{"compound": "Sb2SeTe2", "space_group": "R3m", "method": "HSE03", "remark": "doubtful: the gap is so narrow that the bands may be crossed or inverted", "theoretical minimum direct band gap [eV]": 0.141, "observed": "Sb2SeTe2 (alloy, R-3m): band gap 0.38 eV (4.2 K, infrared transmission)"}
{"compound": "InAlSbAs", "space_group": "P3m1", "system": "(11-20) slab, thickness t = 6.6 Å", "method": "vdW-DF-C09", "theoretical minimum direct band gap [eV]": 1.097}
{"compound": "BiSbTe3", "space_group": "R3m", "system": "2D slab, 1 layer thick", "method": "HSE06@PBE", "theoretical minimum direct band gap [eV]": 1.393}
{"compound": "SnGeO4", "space_group": "Cmmm", "system": "(010) slab, thickness t = 6.6 Å", "method": "HSE06@PBE", "theoretical minimum direct band gap [eV]": 2.892}